First-principles data

| Crystal | Space group | System | observed | Functional | Remark | Result |
|---|---|---|---|---|---|---|
| zinc-blende tantalum carbide | - | - | - | SCAN | - | density of states within about 0.2 eV of the Fermi energy 0.314 states/eV per atom; average electron speed at the Fermi level 7.688 10⁵ m/s |
| FeHO2 | Pmn21 | - | FeHO2 (Pnma): ordered moment 3.64 μB (for Fe, 64.8 K, neutron powder diffraction) | TPSS | - | density of states within about 0.2 eV of the Fermi energy 0.255 states/eV per atom; near-EF spin polarization -99.87 %; maximum atom-resolved spin moment 0.912 μB |
| BaCaZr2O6 | I-42m | - | - | GGA-PBEsol | - | average electron effective mass 0.99 m_e |
| ordered Sn0.5Si0.5S2 | I-4 | on the lattice of SnGeS4 | - | GGA-PBEsol | - | average electron effective mass 0.43 m_e |
| cubic lead hafnate | - | started as Pmmm | - | GGA-PBEsol | doubtful: it includes the strain energy of another functional's geometry | E_form -2.75 eV/atom |
| Ru3Ge | Pm-3m | - | - | PET-OMat-S (machine-learned potential) | - | E_form 0.22 eV/atom |
| Mg4GeSiO8 | P3m1 | +0.8% uniaxial strain along [0001] | - | GGA-PBEsol | - | average electron effective mass 0.41 m_e |
| AgO (silver(II) oxide) | P42/mmc | +1.5% biaxial strain in the (001) plane, other dimensions held | unstrained AgO (P21/c): band gap 1.1 eV (upper end of a quoted experimental range) | r²SCAN | - | calculated VBM–CBM gap 0.00 eV |